Calculated properties

Experimentally, unstrained ZrO2 (phase not stated) has a band gap of 5.8 eV (indirect). With GW (G0W0 from PBEsol), we obtain for anatase-type zirconium oxide (-1.5% uniaxial strain along [001]) a theoretical band gap of 5.7 eV.
With PBE, we obtain for GaBP2 (space group P-4m2) a formation energy of -0.2 eV/atom.
Calculations on CoInCu intermetallic (space group P3m1) with PBEsol yield a volume of 15 Å³/atom.
Calculations on rubidium iron oxide (RbFe2O6) (space group Fd-3m) (on the lattice of RbOs2O6) with RPBE yield a density of states within about 0.4 eV of the Fermi level of 0.408 states/eV per atom, a spin polarisation near the Fermi level of -68.96 % and a largest spin moment on one atom of 2.238 μB.
Calculations on Ag6TeSe5 (space group P3m1) (+0.75% uniaxial strain along [0001]) with LDA yield a theoretical band gap of 0.0 eV.
Calculations on FeCo2 intermetallic (space group I4/mmm) with PBE yield a density of 8.600 g/cm³, a mean distance to the nearest neighbour of 2.457 Å, a lattice constant a of 2.494 Å, a lattice constant c of 10.78 Å and a mean distance from the Co site to its 12 nearest neighbours of 2.497 Å.
With MACE-MPA-0 (machine-learned potential), we obtain for barium zirconium tin oxide (Ba2ZrSnO6) (space group Fm-3m) (at 6 GPa) a lowest optical phonon at the zone centre (negative if imaginary) of 20.94 cm⁻¹.
With r2SCAN+rVV10, we obtain for Sb2SeTe2 (space group R3m) (remark: doubtful: it includes the strain energy of another functional's geometry) an energy relative to the C2/m structure of -15.90 meV/atom.
When CuAlO2 (R-3m) is measured, the volume is 10.04 Å³/atom (diffraction). With PBEsol+D3, we obtain for delafossite copper(I) aluminate (space group R-3m) a volume of 10 Å³/atom.
With r2SCAN, we obtain for TiGe3O8 (space group C2/m) (+2% biaxial strain in the (010) plane, other dimensions held) a hole mass (harmonic mean over directions) of 1.546 m_e, an energy relative to the unstrained cell of 10.51 meV/atom and a mean in-plane stress, positive in tension of 8.925 GPa.
Calculations on PbZn6S7 (space group R3m) with PET-OMat-S (machine-learned potential) yield a formation energy of -0.7 eV/atom.
Calculations on gallium scandium indium nitride (GaSc2InN4) (space group I4/mmm) with PBEsol yield a volume of 11 Å³/atom.
With r2SCAN, we obtain for lanthanum holmium nitride (LaHo3N4) (space group Pm-3m) a volume of 16 Å³/atom.
When unstrained Cu2PbO2 (C2/c) is measured, the band gap is 1.7 eV (powder, optical measurement). Calculations on copper lead oxide (Cu2PbO2) (space group C2/c) (-2.25% biaxial strain in the (010) plane) with HSE06 yield a theoretical band gap of 1.6 eV.
With RPBE, we obtain for hafnium zirconium oxide (Hf3ZrO8) (space group I-42m) (remark: doubtful: it includes the strain energy of another functional's geometry) a formation energy of -3.3 eV/atom.
Calculations on antiperovskite Fe3PdN (+3% biaxial strain in the (001) plane) with PBE yield a net magnetic moment of 1.6 μB/atom.
Calculations on In7P5As2 (space group R3m) (+1.2% uniaxial strain along [0001]) with MACE-MPA-0 (machine-learned potential) yield an energy relative to the unstrained cell of 1.122 meV/atom and a uniaxial stress, positive in tension of 1.088 GPa.
Calculations on LaBi2O4Cl (space group P4/mmm) (+2.25% shear strain between [110] and [001]) with PBEsol+D3(BJ) (remark: without LO-TO splitting) yield a highest zone-center phonon frequency of 525 cm-1.
As measured, FePt2Ni (ferronickelplatinum, P4/mmm) at ambient pressure has a = 3.871, c = 3.635 Å and a density of 15.39 g/cm³ (calculated from X-ray cell). Calculations on FePt2Ni intermetallic (space group P4/mmm) (at 4.5 GPa) with PBE yield a lattice constant a of 3.840 Å, a lattice constant c of 3.654 Å, a density of 15.55 g/cm³, a mean distance to the nearest neighbour of 2.650 Å, a shortest distance from Ni to its first shell of neighbours of 2.650 Å and a longest distance from Ni to its first shell of neighbours of 2.715 Å.
With PBEsol, we obtain for TiSiC2 (space group R3m) (+1.2% uniaxial strain along [0001]) a mean transverse strain of -0.255 %.
Calculations on La2MoN2O2 (space group P-6m2) (at 10 GPa) with PBE yield a density of states within about 0.2 eV of the Fermi level of 0.255 states/eV per atom and a largest spin moment on one atom of 0.507 μB.
Calculations on Ag2InSn (space group P3m1) with PBEsol yield a volume of 21 Å³/atom.
With PBEsol, we obtain for tin zirconium titanium oxide (Sn2ZrTiO6) (space group P4mm) (at 2 GPa) a volume of 13 Å³/atom.
Measurements on In5P3As2 (alloy, F-43m) find a band gap of 0.93 eV (film, 4 K, photoluminescence). With HSEsol, we obtain for In5P3As2 (space group R3m) a theoretical band gap of 0.6 eV.